Computed values

According to DFT-PBEsol, a neutral Ti-on-Cr antisite in Ti3CrN4 in R-3m (32-atom cell, from the pure elements) has a defect formation energy of -2.64 eV.
At the HSE06+D3(BJ) level, a 2D sheet of PdTeI2 in P2_1/m, No. 11 (layer count 2) shows an ionization potential of 5.89 eV.
At the HSE12s level, an Ag_Cu center in Ga2CuPd3 in C2/c, No. 15 (1-in-4 replacement) shows an electronic density of states near the Fermi level (within about 0.4 eV) of 0.213 states/eV per atom.
According to PET-MAD-S 1.6+D3(BJ) (machine-learned potential), Al2Se3 in P3m1, No. 156 has a cell volume per atom of 22.8 Å³ per atom. Experiment gives Al2Se3 (Cc) a volume of 24.63 Å³/atom (diffraction).
At the DFT-PBEsol level, an O_B center (9-fold site) in Ta3B4 in Immm, No. 71 (1-in-20 replacement) shows an electronic density of states near the Fermi level (within about 0.4 eV) of 0.268 states/eV per atom.
According to DFT-HSE06, Re substituting for Ta in wolframite InTaO4 in P2/c (1 in 4) has a theoretical largest energy gap near the Fermi level of 1.909 eV, a theoretical energy separation between the highest filled and lowest empty states of 1.875 eV, a total spin moment ms of the cell of 2 Bohr magnetons and a largest local magnetic moment (spin contribution) of 1.664 Bohr magnetons.
At the EAM (force field) level, CuAuPt2 in R-3m, No. 166 shows an isotropic shear modulus μ (Hill approximation) of 44.26 GPa, a Hill Young's modulus EH of 123.8 GPa, an elastic stiffness coefficient c11 of 316.2 GPa, an elastic stiffness coefficient c12 of 195.4 GPa, an elastic stiffness coefficient c13 of 157.4 GPa and an elastic stiffness coefficient c33 of 225.9 GPa.
According to r²SCAN+SOC, the (10-11) PdRhIr surface in P-3m1, No. 164 (slab thickness = 9.2 Å) has an electronic density of states near the Fermi level (within about 0.2 eV) of 1.371 states/eV per atom.
According to DFT-r2SCAN, the (110) CoFe4Zr5 surface in P4/mmm, No. 123 (slab thickness = 6.6 Å) (remark: doubtful) has an electronic density of states near the Fermi level (within about 0.2 eV) of 0.933 states/eV per atom and a spin polarization near the Fermi level of -40.74 %.
At the DFT-HSE06 level, Sn2OFBr in Cmme shows an E_f of -1.41 eV/atom.
According to DFT-PBEsol, AlIn2ScN4 in I-4, No. 82 has a hole effective mass mh* harmonically averaged over directions of 3.544 m₀, an isotropic shear modulus μ (Hill approximation) of 58.35 GPa, a Hill Young's modulus EH of 155.3 GPa, an elastic stiffness coefficient c11 of 194.9 GPa and an elastic stiffness coefficient c12 of 130.5 GPa.
According to DFT-r2SCAN, the (010) InHg2CuSe4 surface in Cm, No. 8 (slab thickness = 4.2 Å) has an electron affinity (EA) of 3.90 eV.
According to DFT-HSE06, Mg2NiSi in P63/mmc (remark: doubtful: it includes the strain energy of another functional's geometry) has an E_f of -0.29 eV/atom.
At the DFT-PBEsol level, Pt8YSr3 in Cm, No. 8 shows an electronic density of states near the Fermi level (within about 0.4 eV) of 0.601 states/eV per atom.
According to evGW0@r²SCAN, MnBi2ZnO6 in R3, No. 146 has a theoretical largest energy gap near the Fermi level of 2.673 eV and a theoretical energy separation between the highest filled and lowest empty states of 2.673 eV.
According to DFT-HSE06, the (100) In5Nb2 surface in P4/mbm, No. 127 (slab thickness = 10.0 Å) has a theoretical electronic band gap of 0.00 eV.
According to DFT (LDA), Ag substituting for Cd (site 2 of 2) in Cd2InAl3O8 in Cm (1 in 4) has a total spin moment ms of the cell of 1 Bohr magnetons and a largest local magnetic moment (spin contribution) of 0.320 Bohr magnetons.
At the DFT-r2SCAN level, PtRhMo2 in P4/mmm, No. 123 shows an electronic density of states near the Fermi level (within about 0.4 eV) of 0.685 states/eV per atom.
At the HISS level, a neutral Nb vacancy in TaNb4Si3 in C2/c (32-atom cell) shows an electronic density of states near the Fermi level (within about 0.4 eV) of 0.424 states/eV per atom.
According to TM, the (001) rock-salt USb surface (slab thickness = 9.1 Å) (remark: doubtful: it includes the strain energy of another functional's geometry) has an E_surf of 0.83 J m⁻².
At the DFT-r2SCAN level, Co3W in I4/mmm, No. 139 shows an electronic density of states near the Fermi level (within about 0.2 eV) of 0.478 states/eV per atom, a spin polarization near the Fermi level of -16.25 % and a largest local magnetic moment (spin contribution) of 1.150 Bohr magnetons.
According to DFT-PBEsol, CuPt4Fe3 in P4/mmm, No. 123 has an E_f of -0.20 eV/atom.
At the MS1 level, Ag3AsO4 in P-43n, No. 218 shows an electronic density of states near the Fermi level (within about 0.4 eV) of 0.294 states/eV per atom.
At the DFT-PBEsol level, the (110) CuZr2Hf surface in P4/mmm, No. 123 (slab thickness = 11.1 Å) shows an electronic density of states near the Fermi level (within about 0.2 eV) of 1.295 states/eV per atom.